Computed values

CuAl2PN4 [I-4], (103) surface
functional: DFT-r2SCAN
surface energy: 2.38 J/m2

ordered Ga0.75Al0.25N [Cmc21, orthorhombic]
functional: DFT-HSE06
calculated least direct gap: 3.80 eV
experimental value: Ga0.75Al0.25N (alloy, P63mc): band gap 3.95 eV (film, 106 nm, 300 K, spectroscopic ellipsometry)

barium magnesium nitride BaMg2N2 [P-3m1, trigonal]
functional: DFT-HSE06
calculated least direct gap: 2.28 eV
calculated band gap with spin-orbit coupling: 1.92 eV

aluminum niobium nitride Al3NbN4 [P63/mmc, hexagonal]
functional: DFT-r2SCAN
volume: 8.9 Å³/atom

Zn12TlSn12As6P17 [P1, triclinic]
functional: r2SCANh
volume: 23.5 Å³/atom

CdAs2O6 [P-31m, trigonal], gap: G0W0, wavelength: 589, thickness: 500
functional: G0W0 from r2SCAN
calculated band gap by G0W0 to which the spectrum is moved: 4.92 eV

VMn3Co4 [Im-3m], (110) surface
functional: DFT-r2SCAN
surface energy: 2.56 J/m2

PrNbO4 [C2/c]
functional: DFT-r2SCAN
remark: 4f levels left out
calculated band gap: 4.29 eV

Cs3VMo2(SO4)6 [P-1]
functional: r2SCAN+U
bulk modulus: 28 GPa

intermetallic Co3Be2Al(11-20) surface [P-3m1, trigonal], spin-restricted
functional: DFT-r2SCAN
surface energy: 2.83 J/m2

LuZr12C8O8 [R-3m, rhombohedral]
functional: DFT-r2SCAN
density: 6.17 g/cm³
energy above competing phases: 101 meV/atom
cohesive energy: 7.48 eV/atom
states at Fermi level: 0.11 per eV per atom

Li2BiSbO6 [P2221, orthorhombic]
functional: DFT-HSE06
calculated least direct gap: 2.73 eV

Rb2PdS [Cmcm]
functional: DFT-r2SCAN
volume: 27.6 Å³/atom

BaAu3Ga4 [P4/mmm]
functional: DFT-r2SCAN
volume: 21.5 Å³/atom

MgZnO2 [Pna21]
functional: DFT-r2SCAN
volume: 11.8 Å³/atom

vanadium telluride VTe4 [P4/mcc, tetragonal]
functional: r2SCAN+rVV10, without spin-orbit coupling, averaged at 300 K, over all directions
mean hole mass: 0.46 mₑ

Zn20Ge2Si18AsN39 [P1], neutral Zn vacancy, Zn-rich
functional: DFT-r2SCAN
formation energy: 1.17 eV

potassium calcium rhodium phosphide K2Ca3Rh9P7 [P-6, hexagonal]
functional: r2SCAN+rVV10
density: 5.93 g/cm³
cohesive energy: 4.88 eV/atom
states at Fermi level: 0.418 per eV per atom

Sr2CuAsTe [P63/mmc, hexagonal]
functional: DFT-HSE06
calculated band gap: 1.11 eV

BeAl2SiO6 [P21/c]
functional: DFT-r2SCAN
volume: 8.5 Å³/atom

2H-NbTe2 [P63/mmc], (0001) surface
functional: rev-vdW-DF2
work function: 5.33 eV

Ni4Zn6Si2H [Fd-3m, cubic]
functional: DFT-r2SCAN
magnetic moment: 0.00 μB/atom

Sc2Zr3C3O3 [P21/m, monoclinic]
functional: DFT-r2SCAN
density: 5.50 g/cm³
energy above competing phases: 154 meV/atom
cohesive energy: 7.27 eV/atom
states at Fermi level: 0.06 per eV per atom

MgSc8(SH)6Se2S8 [C2, monoclinic]
functional: DFT-HSE06
calculated least direct gap: 2.50 eV
calculated band gap with spin-orbit coupling: 2.47 eV